cadmium metavanadate (CdV2O6) (Fm-3m) | DFT-r2SCAN | volume 11.3 Å³/atom; vs experiment: CdV2O6 (C2/m): volume = 12.01 Å³/atom (diffraction)
alpha-PbO2-type tin dioxide (Pbcn) | DFT-PBE | calculated band gap 1.33 eV; vs experiment: SnO2 (Pbcn): band gap = 3.74 eV (film, optical transmission)